- cubic SrF2 (Fm-3m), +0.5% biaxial strain in the (110) plane: GGA-PBE (remark: without LO-TO splitting) maximum zone-center phonon frequency (no LO-TO splitting) 270 cm-1; vs lab value: unstrained SrF2 (fluorite, Fm-3m): highest zone-centre phonon 383 cm⁻¹ (300 K)
- SrRuO3 (Imma), +1.5% biaxial strain in the (001) plane: GGA-PBE maximum first-shell Ru–neighbour separation r_max 2.031 Å, out-of-plane strain ε⊥ for the (001) orientation -1.272 %
- NbTaC2 (P-6), on the lattice of TaNbN2: GGA-PBEsol (remark: without LO-TO splitting) maximum zone-center phonon frequency (no LO-TO splitting) 842 cm-1
- SnZn2GeO6 (C2/m), +1% uniaxial strain along [001]: PET-MAD-S 1.6 (machine-learned potential) elastic strain energy 0.806 meV/atom, uniaxial stress (tension positive) 2.320 GPa
- MgSeO4 (Cmcm): SevenNet-0 (machine-learned potential) V/N 12.8 Å^3/atom
- Pt2GeSi (Pmc21), +1.6% uniaxial strain along [100]: GGA-PBEsol computed energy band gap 0.00 eV
- 3C-SiC (F-43m): optB88-vdW V/N 10.7 Å^3/atom; vs lab value: volume 10.35 Å³/atom (diffraction)
- GePbCSn (P3m1), at 4 GPa: PW91 computed energy band gap 0.00 eV